When rhombohedral B7 N3 P2 Sb2 in No. 160 is calculated with DFT-HSE06, the volume is 10.8 Å³/atom.

When CdPb3Te4 in Pmm2 is calculated with PET-OMat-S (machine-learned potential), the volume is 34.6 Å³/atom.

When Pt4SiGe3 in Pmm2 is calculated with DFT (LDA), the volume is 19.4 Å³/atom.

When double perovskite cesium sodium indium chloride is calculated with TM, the volume is 28.5 Å³/atom.

We ran PET-OMat-S (machine-learned potential) on orthorhombic MoP2 (molybdenum diphosphide) in No. 36 and found that its volume is 14.8 Å³/atom.

When cubic Cu2 Ga1 Zr1 in No. 225 (-1.5% strain applied along the [111] axis) is calculated with r2SCAN+rVV10+SOC, the volume is 14.5 Å³/atom.

When HfGeO4 in I41/a is calculated with BLYP, the volume is 11.0 Å³/atom. Experimentally, it has a volume of 10.34 Å³/atom (diffraction).

We ran rVV10 on tetragonal Au1 Hf1 Pd2 in No. 139 and found that its volume is 17.3 Å³/atom.

When TaW3Mo4 in Pmmm (-1.5% biaxial strain in the (100) plane) is calculated with DFT-PBEsol, the volume is 15.4 Å³/atom.

When tetragonal Ag1 Ga1 W1 in No. 129 is calculated with DFT-HSE06, the volume is 16.3 Å³/atom.

When cubic boron arsenide in No. 216 (+0.8% strain applied along the [110] axis) is calculated with DFT-PBEsol, the volume is 13.6 Å³/atom. In experiments on unstrained BAs (F-43m), the volume is 13.63 Å³/atom (diffraction).

When trigonal Al2 Cu2 Pt1 in No. 156 is calculated with PET-MAD-S 1.6 (machine-learned potential), the volume is 14.7 Å³/atom.